infinite-layer CuO2Sr was studied in r2SCAN+rVV10, where its crystallographic density D_x equals 5.85 g/cm3, its formation energy ΔE_cp relative to the most competing phases equals -6 meV per atom and its cohesive energy equals 4.93 eV atom⁻¹. As measured, CuO2Sr (Cmcm) has a density of 5.32 g/cm³ (single crystal, X-ray density).
O3RbRu (R-3, No. 148) was studied in DFT-r2SCAN, where its maximum local moment m_max equals 1.60 Bohr magnetons and its magnetic polarization J equals 0.44 T.
Within DFT-r2SCAN, Cu5Ge3Li3Ni (P-6m2, No. 187) is found to have a crystallographic density D_x of 6.58 g/cm3, a formation energy ΔE_cp relative to the most competing phases of 54 meV per atom, a cohesive energy of 3.53 eV atom⁻¹ and a density of states at the Fermi level of 0.27 per eV per atom.
Eu(OH)3 (P21/m) was studied in the free ion's multiplets, where its theoretical free-ion effective moment per f ion at 300 K equals 3.1 Bohr magnetons.
Within DFT-r2SCAN, ClF2Na (R-3m, No. 166) is found to have an enthalpy of formation of -1.74 eV atom⁻¹.
CrNiRh (Cmmm) was studied in DFT-r2SCAN, where its crystallographic density D_x equals 9.48 g/cm3, its formation energy ΔE_cp relative to the most competing phases equals 52 meV per atom, its cohesive energy equals 4.58 eV atom⁻¹ and its density of states at the Fermi level equals 1.18 per eV per atom.
Within DFT-PBE, Cs2NaS4V (Fddd, No. 70) is found to have a magnetization M of 0.00 μ_B/atom.
As5Br21Pd3 (P-1, No. 2) was studied in r2SCAN+rVV10, where its enthalpy of formation equals -0.43 eV atom⁻¹.
Within r2SCAN+rVV10, AgBa2NaP2 (P-6m2, No. 187) is found to have a cell volume per atom of 26.8 Å³ per atom.
Within r2SCAN+rVV10, tetragonal perovskite F3KMn (I4/mcm, No. 140) is found to have a cell volume per atom of 14.3 Å³ per atom. In the lab, F3KMn (Pm-3m) shows a volume of 14.68 Å³/atom (240 K, diffraction).
BrCdI (R3m, No. 160) was studied in r2SCAN+D4, where its enthalpy of formation equals -0.87 eV atom⁻¹.
Within DFT-r2SCAN, ordered HfI0.5Cl2.5 (Amm2, No. 38) is found to have a cell volume per atom of 31.4 Å³ per atom.
Within DFT-r2SCAN, TiBe2Ge (I4/mmm) is found to have a cell volume per atom of 12.2 Å³ per atom.
RbLiTe (P63/mmc) was studied in DFT-r2SCAN, where its enthalpy of formation equals -1.22 eV atom⁻¹.
Within r2SCANh, Ac2Mg3P4 (P-6m2) is found to have a magnetization M of 0.00 μ_B/atom.
Within DFT-PBE, NiSi2 (Fm-3m, No. 225) is found to have a shear modulus μ of 48 GPa and an elastic modulus of 129 GPa.